Calculated properties

[HSE06] Mg2LaYSc2Pt4 (C222): density of states within about 0.4 eV of the Fermi level = 0.546 states/eV per atom, highest zone-centre vibration of the computed cell = 345.3 cm⁻¹, energy of mixing from MgLaScPt2 and MgYScPt2 in the I-4m2 structure = -0.036 meV/atom
[PBEsol+U] monoclinic CuBOSe (#9), P = 6 GPa: lowest optical phonon at the zone centre (negative if imaginary) = 54.32 cm⁻¹, mean electronic relative permittivity = 7.434, long-wavelength refractive index (mean over directions) = 2.727
[MS0] rhombohedral BSiPN4 (#146): volume = 11.7 Å³/atom
[HSE06] trigonal CsRbTeF6 (#143): calculated band gap = 6.22 eV
[r2SCAN] cubic Cu3AsSe4 (#215), P = 0.5 GPa (remark: without LO-TO splitting): highest zone-center phonon = 216 cm-1
[HSE06] tetragonal In7P2As2Sb3 (#119) (remark: doubtful: it includes the strain energy of another functional's geometry): formation energy = -0.26 eV/atom
[r2SCAN+rVV10] tetragonal NiCu4 (#87): volume = 11.0 Å³/atom
[r2SCAN] triclinic ordered YInSe0.5S2.5 (#1) (remark: doubtful): hole mass (harmonic mean over directions) = 1.070 m_e
[r2SCAN] monoclinic Ba4Se3SI4 (#5): formation energy = -1.92 eV/atom
[r2SCAN+D3(BJ)-ATM] rhombohedral RbLi2YCl6 (#148), P = 6 GPa: static dielectric constant = 6.8
[r2SCAN] orthorhombic Nb3Ru6In2Ga (#71): density = 10.58 g/cm³, mean distance to the nearest neighbour = 2.682 Å, lattice constant a = 4.439 Å, lattice constant b = 6.288 Å, lattice constant c = 13.32 Å, mean distance from Ga to its 8 nearest neighbours = 2.674 Å
[HSE06] delafossite CuAlO2 (#166): volume = 10.0 Å³/atom [observed: volume = 10.04 Å³/atom (diffraction)]